Calculated properties

compound	symmetry	system	functional	mean atomic volume [Å³/atom]	experiment
trigonal CV$_2$	P$\bar{3}$m1, trigonal	biaxial ε$_∥$ = -1%, (11$\bar{2}$0) plane	PET-OMAD-S (machine-learned potential)	10.4	unstrained CV2 (Pbcn): volume = 10.99 Å³/atom (diffraction)